Formula; Space group; System; experiment; Method; Remark; Result
AlInYN3; #164; P-3m1 site ordering, fraction of unlike pairs = 33%; -; PBE; -; "crystal density 6.242 g/cm3; mean distance to the closest neighbouring atom 2.262 angstrom; lattice constant a 3.263 angstrom; c 15.73 angstrom"
VLi8O6; #148; 9 GPa; -; WC; -; "electronic DOS in a window of about ±0.4 eV centered on the Fermi energy 0.236 states/eV per atom; spin polarization near the Fermi level 99.80 %; largest atomic spin magnetic moment 0.901 μB"
chalcopyrite copper aluminum sulfide; -; +2% uniaxial strain parallel to [100]; unstrained CuAlS2 (I-42d): hole mass 1.1 m_e (single crystal, heavy holes, topmost valence band V1, from exciton translation mass 1.0-1.3, exciton reflectivity analysis); GLLB-SC; -; hole conductivity effective mass (directional harmonic mean) 0.758 m0
InAl2Sb3; P3m1; at 4.5 GPa; -; r2SCAN; -; volume per atom 29.1 Å^3/atom
Sn2Cu3Ag3; #38; -; -; PET-OMat-S (machine-learned potential); -; "G_Hill 17.88 GPa; isotropic Young's modulus in the Voigt–Reuss–Hill (VRH) scheme 50.09 GPa"
Pb3SnBr8; #187; -; -; LDA; without LO-TO splitting; top zone-centre optical mode 187 cm^-1
Mg2RbCsCl6; #187; -; -; PBE; -; volume per atom 29.2 Å^3/atom
Sc2Ge2S5; #164; -; -; rev-vdW-DF2; -; me* 0.38 m0
Sn2NiPd; #26; -; -; PBEsol; doubtful: it includes the strain energy of another functional's geometry; E_form -0.34 eV per atom
AlGaInSb3; #186; -; -; r2SCAN; -; volume per atom 31.1 Å^3/atom
strontium disilicide; #164; -; -; PET-OMAD-S (machine-learned potential); -; lowest Γ-point phonon frequency excluding acoustic modes (imaginary reported as negative) 158.1 cm^-1
6H-silicon carbide; -; -; SiC (cubic, F-43m): smallest direct gap 6.0 eV (300 K); WC; -; calculated minimum direct band gap 3.041 eV
Mg2La; #194; -; -; PBEsol; -; electronic DOS in a window of about ±0.4 eV centered on the Fermi energy 1.099 states/eV per atom
Cd4SeSTe2; #6; -; -; HSE06; -; calculated energy gap 0.71 eV
GaIn3Te2Se2; #156; biaxially strained by +1% in the (0001) plane; -; PET-OMAD-S+D3(BJ) (machine-learned potential); -; volume per atom 29.3 Å^3/atom
HfSeS; P-3m1; +3% biaxial strain in the (0001) plane, other dimensions held; -; PBE+D3(BJ); -; calculated minimum direct band gap 1.049 eV
Sc2InGaSe6; P-3m1; -; -; AM05; -; E_form -0.93 eV per atom
pyrochlore Lu2Ti2O7; Fd-3m; at 4 GPa; -; HSE03; -; calculated minimum direct band gap 3.997 eV
InSc5N6; #65; -; -; PBE; -; me* 0.28 m0
HfZr3O8; I-42m; -; -; r2SCAN; -; lowest Γ-point phonon frequency excluding acoustic modes (imaginary reported as negative) 72.90 cm^-1
Ni3Pd3CoMn; #25; -; -; SevenNet-l3i5 (machine-learned potential); -; bulk elastic modulus 158 GPa
Pt2LaGeSi; #25; -; -; MS2; -; electronic DOS in a window of about ±0.2 eV centered on the Fermi energy 0.516 states/eV per atom
CoNi3GeSi; P3m1; on the lattice of PdNi3GeSi; -; PBEsol; -; "mean distance to the closest neighbouring atom 2.379 angstrom; average of the 14 shortest interatomic distances from the Co site 2.625 angstrom"
tin(IV) selenide; -; free-standing 2D crystal; -; AM05; -; ionization potential 5.95 eV
arsenic selenide; #12; -; -; PBE+D3(BJ); -; lowest Γ-point phonon frequency excluding acoustic modes (imaginary reported as negative) 52.99 cm^-1
MnSiN2; Pna21; -; -; LDA; -; me* 2.93 m0
Ga2Fe3InO9; #63; -; -; PBE+U; -; volume per atom 11.3 Å^3/atom
InScN2; #123; +1% uniaxial strain parallel to [110]; -; LAK; -; "strain-induced change in total energy 0.651 meV per atom; tension-positive uniaxial stress 2.235 GPa"
Ni6PtFe; #25; -; -; MACE-MPA-0 (machine-learned potential); -; E_form -0.05 eV per atom
La2TiFeO6; P4/mmm; -; -; PBE; -; volume per atom 12.1 Å^3/atom
bcc tungsten; -; -; volume 15.85 Å³/atom (diffraction); GFN1-xTB (tight binding); -; volume per atom 17.1 Å^3/atom
Ta2AsP; #44; -; -; PBEsol; without LO-TO splitting; top zone-centre optical mode 385 cm^-1